Simulation summary

Crystal, Symmetry, Case, Method, Remark, Cell volume per atom [Å^3/atom], expt.
CaY₂SnC, "P4/mmm, tetragonal", -, LDA, -, 22.3, -
CsErS₂, "R-3m, rhombohedral", -1.2% biaxial strain parallel to (0001), r²SCAN, -, 28.2, -
BaAu₂Zn₂, "I4/mmm, tetragonal", -, HSE12s, -, 23.5, -
ZnTe, "P6₄22, hexagonal", -, WC, -, 24.9, ZnTe (F-43m): volume = 28.22 Å³/atom (diffraction)
ScZrRhCu, F-43m, at 6 GPa, LDA, -, 15.7, -
BaWSe₄, "I4₁/amd, tetragonal", -, PET-OMat-S+D3(BJ) (machine-learned potential), -, 35.3, -
RbMgCsF₄, "I4mm, tetragonal", -, r2SCAN+D3(BJ), -, 17.1, -
K₄IClBr₂, "I-4, tetragonal", -, GGA-PBEsol, -, 49.4, -
Zr₃Cu₄Ge₂, "P-62m, hexagonal", -, optB88-vdW, -, 16.2, -
NaInPbO₄, "I-4, tetragonal", -, GGA-PBEsol, -, 18.9, -
CaBiTe3, C2/m, -, PET-OMAD-S (machine-learned potential), doubtful: it relaxed to a cell whose proportions differ from the given one's by over 8%, 39.3, -
B₂Al₄P₅As, "P3m1, trigonal", +1.5% biaxial strain parallel to (0001), N12, -, 17.7, -